DFT results

crystal & symmetry & measured & theory & remark & result \\
\hline
Cd6SeTe5 & R3 & - & DFT (PBEsol) & - & elastic stiffness coefficient c13 28.90 GPa; elastic stiffness coefficient c33 71.99 GPa; elastic stiffness coefficient c44 11.66 GPa; ν_H 0.353; longitudinal sound speed in the polycrystalline material 3.234 km s⁻¹; speed of sound (shear waves, polycrystal) 1.542 km s⁻¹ \\
V2Al3Zn3 & C222 & - & HSE03 & doubtful & atomic volume 15 A^3/atom \\
Ba2CaWO6 & Fm-3m & Ba2CaWO6 (I4/m): volume = 14.76 Å³/atom (diffraction) & PBEsol+D3(BJ) & - & atomic volume 14 A^3/atom \\
Ba2ZnSeO6 & Fm-3m & - & B1WC & - & theoretical E_g 1.2 eV \\